rhombohedral Ta2LiNaO6 (#146), under uniaxial strain of +1.5% in the [0001] direction
functional: DFT (PBE)
energy relative to the unstrained cell: 1.411 meV/atom
uniaxial stress, positive in tension: 2.795 GPa

trigonal Al5NiPt4 (#156)
functional: SevenNet-l3i5 (machine-learned potential)
shear modulus (Hill average): 19.29 GPa
Young's modulus (Hill average): 55.24 GPa
elastic constant C11: 132.7 GPa
elastic constant C12: 128.1 GPa
elastic constant C13: 125.1 GPa
elastic constant C33: 250.4 GPa

hexagonal Ag2O (P-3m1), +1.5% biaxial strain in the (0001) plane
functional: DFT (r2SCAN)
strain normal to the (0001) plane: -1.844 %

BaFe2HfO6 (R3)
functional: DFT (PBEsol)
lattice constant a: 5.416 Å
lattice constant c: 14.26 Å
density: 7.200 g/cm³
mean distance to the nearest neighbour: 2.021 Å
shortest distance from Ba to its first shell of neighbours: 2.585 Å
longest distance from Ba to its first shell of neighbours: 2.886 Å

CdZnS2 (P-4m2), at 4.5 GPa
functional: PET-OMAD-S (machine-learned potential)
volume: 20.6 Å³/atom

MgO2 (P42/mnm)
functional: DFT (PBE)
density: 2.643 g/cm³
mean distance to the nearest neighbour: 1.995 Å
lattice constant a: 4.764 Å
lattice constant c: 3.118 Å
shortest distance from Mg to another atom: 1.995 Å
lab value: MgO2 (Pa-3): density 3.3 g/cm³

wurtzite ZnS, biaxial ε_∥ = +1%, (10-10) plane
functional: DFT (PBE)
volume: 20.5 Å³/atom
lab value: unstrained ZnS (P63mc): volume 19.81 Å³/atom (diffraction)

trigonal SnHfS2Se2 (#156)
functional: r2SCAN+rVV10
calculated band gap: 0.93 eV

hexagonal MnCoP (#189), under uniaxial strain of +1.5% in the [1-100] direction
functional: DFT (PBEsol)
net moment: 0.98 μB/atom
lab value: unstrained MnCoP (Pnma): saturation moment per atom 1 μB (approximate)

SnMo6S8 Chevrel phase
functional: revTPSS
remark: doubtful
density of states within about 0.4 eV of the Fermi level: 0.465 states/eV per atom

rhombohedral In2ScYN4 (#166), R-3m site ordering, fraction of unlike pairs = 0%
functional: DFT (PBEsol)
calculated band gap: 0.92 eV

orthorhombic SnTiO4 (#30), ε = -2.4% along [010], all other strain components zero
functional: DFT (PBEsol)
mean electron mass: 1.05 m_e

B2 HfCo (#221)
functional: SCAN
net moment: 0.51 μB/atom

tetragonal Na5PF2 (#123), 9 GPa
functional: r2SCAN+D3(BJ)
volume: 15.2 Å³/atom

tetragonal Cr2WNbN2 (#129), biaxial ε_∥ = -1.5%, (100) plane
functional: MACE-MPA-0 (machine-learned potential)
energy relative to the unstrained cell: 6.505 meV/atom
mean in-plane stress, positive in tension: -6.451 GPa

hexagonal WP (#187), biaxial ε_∥ = -1.5%, (0001) plane
functional: PET-OMat-S (machine-learned potential)
remark: without LO-TO splitting
top optical phonon: 394 cm-1